DFT results

compound & symmetry & system & theory & remark & result & expt. \\
\hline
TiMo3CN3 & P3m1 & biaxially strained by +1.6% in the (0001) plane & DFT (LDA) & - & electronic DOS in a window of about ±0.2 eV centered on the Fermi energy 0.322 states/eV per atom; elastic strain energy 11.34 meV atom⁻¹; average in-plane normal stress (+ tensile, − compressive) 11.60 GPa & - \\
ScTaNb2Mn2 & Imm2 & at 5 gigapascals & DFT-PBEsol & - & longest center-to-vertex distance in the Ta coordination polyhedron 3.135 Å; (V − V0)/V0 -2.553 % & - \\
ZrP & Fm-3m & - & PET-OMAD-S (machine-learned potential) & - & average volume per atom 17.9 Å³ per atom & volume 18.30 Å³/atom (diffraction) \\
niobium(V) oxide (Nb2O5) & Cmmm & -2.4% [100] uniaxial strain & HSE06@PBE & - & computed energy band gap 3.47 eV & unstrained Nb2O5 (Pbam): band gap 3.35 eV (powder, diffuse reflectance) \\
ZnO & F-43m & +1.5% biaxial strain in the (111) plane & DFT-PBEsol & - & lattice constant a 4.585 Å; density 5.612 g/cm3; average distance from each atom to its closest neighbor 1.982 Å; minimum distance from Zn to its nearest neighbors 1.982 Å; longest center-to-vertex distance in the Zn coordination polyhedron 1.987 Å; (111) out-of-plane strain -1.308 % & unstrained ZnO (zinc-blende, F-43m): a = 4.47 Å; unstrained ZnO (zincite, P63mc): density 5.6 g/cm³ \\
Ti12In2TlSn & P-6m2 & - & DFT-PBEsol & - & average volume per atom 17.5 Å³ per atom & - \\
TaMoS2Se2 & P3m1 & at 4.5 gigapascals & PBE+D3(BJ) & - & (V − V0)/V0 -6.641 % & - \\
SrPt2 & Fd-3m & on the lattice of BaPt2 & DFT-PBEsol & - & computed energy band gap 0.00 eV & unstrained SrPt2 (C15, Fd-3m): band gap 0 eV (a metal, no gap) \\
ordered Sn0.5Ge0.5O & Cmc2_1 & - & rev-vdW-DF2 & - & lattice constant a 4.704 Å; b lattice parameter 4.902 Å; unit cell dimension c 11.45 Å; density 5.617 g/cm3; average distance from each atom to its closest neighbor 1.984 Å; minimum distance from Sn to its nearest neighbors 2.150 Å & - \\
MgGeO2 & P4mm & - & rev-vdW-DF2 & - & E_form -1.82 eV/atom & - \\
Zr2Al & I4/mcm & biaxially strained by +1% in the (001) plane & DFT-r2SCAN & - & average volume per atom 21.2 Å³ per atom & - \\
stannite-type CFTSe & - & - & DFT (LDA) & not the ground state & electronic DOS in a window of about ±0.2 eV centered on the Fermi energy 0.470 states/eV per atom; spin polarisation near the Fermi level -47.17 %; largest local spin magnetic moment μ_spin 3.135 Bohr magnetons & - \\
GeHf5N8 & R-3m & - & DFT-PBE & - & density 9.895 g/cm3; average distance from each atom to its closest neighbor 2.094 Å; lattice constant a 6.412 Å; unit cell dimension c 15.23 Å; Hf-site bond distance averaged over the first neighbor shell 2.153 Å & - \\
CuInI4 & P-3m1 & biaxially strained by +2.4% in the (0001) plane & DFT (LDA) & - & computed energy band gap 0.00 eV & - \\
calcite-type aluminum orthoborate & - & biaxially strained by -1.5% in the (0001) plane & PET-OMat-S (machine-learned potential) & - & average volume per atom 8.0 Å³ per atom & unstrained AlBO3 (R-3c): volume 7.91 Å³/atom (diffraction) \\
ordered Hf0.5Ti0.5TaO4 & Pm & at 8 gigapascals & DFT (LDA) & - & net spin moment 0.04 μ_B/atom & - \\
MoReTe4 & P-6m2 & - & WC & - & net spin moment 0.08 μ_B/atom & - \\
CdCl2-type magnesium chloride & - & at 2 gigapascals & BLYP+D3(BJ) & - & lowest optical-branch frequency at the BZ center (negative for an imaginary mode) 175.5 cm^-1 & - \\
CsPt2S3 & R-3m & - & LAK & - & computed direct gap Eg,dir 1.537 eV & - \\
AlCu & P-6m2 & biaxially strained by +2.4% in the (0001) plane & DFT-r2SCAN & - & electronic DOS in a window of about ±0.2 eV centered on the Fermi energy 0.242 states/eV per atom; elastic strain energy 9.835 meV atom⁻¹; average in-plane normal stress (+ tensile, − compressive) 4.664 GPa & - \\
AsGa3N4 & P3m1 & - & revPBE+D3(BJ) & - & E_form -0.07 eV/atom & - \\
Ti4Co5Pt & P4/mmm & biaxially strained by +3% in the (001) plane & DFT-PBEsol & - & electronic DOS in a window of about ±0.2 eV centered on the Fermi energy 1.072 states/eV per atom & - \\
Sc2In3AlN6 & Cm & biaxially strained by -3.6% in the (001) plane & DFT-PBE & - & lattice constant a 16.11 Å; b lattice parameter 3.102 Å; unit cell dimension c 5.779 Å; density 6.558 g/cm3; average distance from each atom to its closest neighbor 2.146 Å; minimum distance from Sc to its nearest neighbors 2.127 Å & - \\
LaPbAlTiO6 & P4_2/mmc & biaxially strained by -1% in the (001) plane & DFT-r2SCAN & - & (001) out-of-plane strain 0.853 % & - \\